First-principles data

According to MACE-MPA-0 (machine-learned potential), BiSbGeO5 [Cm] has a volume of 15.3 Å³ per atom. At the optB86b-vdW level, half-Heusler YPdSb (under biaxial strain of -2.4% in the (001) plane) shows a volume of 22.9 Å³ per atom. According to HSE06, ZrNiGe2 [P4/nmm] has a volume of 16.1 Å³ per atom. According to r2SCAN, Ta4CuNi2 [Cmmm] has a volume of 14.7 Å³ per atom. At the MACE-MPA-0 (machine-learned potential) level, Ba4SnSiO8 [Pm] shows a volume of 19.6 Å³ per atom. According to SevenNet-l3i5 (machine-learned potential), CdZn2OTe2 [Imm2, #44] (remark: doubtful: it relaxed to a cell whose proportions differ from the given one's by over 8%) has a volume of 24.3 Å³ per atom. At the SOGGA level, Ba3CdO4 [Cmmm] shows a volume of 18.7 Å³ per atom. At the r2SCAN level, indium pyrosilicate (In2Si2O7) [C2/m, #12] (+2% uniaxial strain parallel to [001]) shows a volume of 12.1 Å³ per atom. In experiments on unstrained In2Si2O7 (C2/m), the volume is 11.89 Å³/atom (300 K, diffraction). According to HSE06, La6MoS12 [R-3, #148] has a volume of 26.4 Å³ per atom. At the HSE06 level, Sc2ZrZn [P4/mmm, #123] shows a volume of 21.5 Å³ per atom. According to rev-vdW-DF2, silicon monophosphide (SiP) [P-3m1, #164] (under biaxial strain of +1% in the (0001) plane) has a volume of 20.7 Å³ per atom. Experimentally, unstrained SiP (Cmc21) has a volume of 20.64 Å³/atom (293 K, diffraction). According to HSE06, Cd3ZnTe4 [Pmm2, #25] has a volume of 33.7 Å³ per atom. At the PBEsol level, PbSi7C8 [R3m] shows a volume of 11.2 Å³ per atom. At the r2SCAN-L level, Pd2Ag2Zn [I4/mmm, #139] shows a volume of 15.8 Å³ per atom. According to r2SCAN, Zn3SSe2 [Cmc21, #36] has a volume of 21.6 Å³ per atom. At the PET-OMAD-S (machine-learned potential) level, K2SrTa2O7 [I4/mmm] (at 12 GPa) shows a volume of 13.0 Å³ per atom. Measurements on K2SrTa2O7 (I4/mmm) at ambient pressure find a volume of 14.42 Å³/atom (diffraction). According to PBEsol, HgZnTe2 [P-4m2, #115] (under biaxial strain of +1.5% in the (001) plane) has a volume of 31.4 Å³ per atom. According to r2SCAN, calcium zirconium trioxide (CaZrO3) [R3c, #161] has a volume of 13.2 Å³ per atom. In experiments on CaZrO3 (Pm-3m), the volume is 12.99 Å³/atom (diffraction). According to r2SCAN+rVV10, LuScGe2O7 [C2] has a volume of 12.8 Å³ per atom. At the PBEsol level, AlBP2 [P3m1, #156] shows a volume of 15.8 Å³ per atom. According to HSE06, FeGaPb [F-43m] (remark: not the ground state) has a volume of 21.0 Å³ per atom. According to SG4, BaSrMgAs2 [Cmc21, #36] (pressure: 1 GPa) has a volume of 28.9 Å³ per atom. According to PET-OMAD-S (machine-learned potential), A15 trichromium silicide (under biaxial strain of -3% in the (111) plane) has a volume of 10.7 Å³ per atom. In the lab, unstrained Cr3Si (Pm-3n) shows a volume of 11.81 Å³/atom (diffraction). According to rMS-RPBEl, Hg5SSe4 [R3m, #160] has a volume of 29.5 Å³ per atom.